Compound & Space group & System & experiment & Functional & Remark & Result \\
\hline
demicheleite-(Br) (BiSBr) & Pnma & - & volume = 26.00 Å³/atom (diffraction) & GGA-PBEsol & - & mean atomic volume 26.8 Å3/atom \\
CsCl-type TlBr & Pm-3m & on the r2SCAN+rVV10 structure & band gap = 2.68 eV & B3LYP & - & calculated band gap 2.97 eV \\
bismuth oxyselenide & I4/mmm, #139 & - & a = 3.88, c = 12.16 Å (tetragonal layered) & BEEF-vdW & - & a-axis lattice constant 3.954 angstrom; c lattice constant 12.522 angstrom \\
zircon-type holmium orthovanadate & - & - & band gap = 3.79 eV (optical absorption) & revPBE+D3 & 4f levels left out & calculated direct band gap 2.94 eV \\
dysprosium(III) sulfide & Pnma, #62 & - & - & revPBE & - & E$_{form}$ -2.00 eV atom⁻¹ \\
SiS2-type beryllium bromide & - & - & - & LDA & - & calculated band gap 4.94 eV \\
BaTm2ZnO5 & Pnma & - & - & r2SCAN+D4 & - & E$_{form}$ -3.29 eV atom⁻¹ \\
natisite-type Li$_2$TiGeO$_5$ & - & - & - & HSE & - & optical dielectric constant 3.28 \\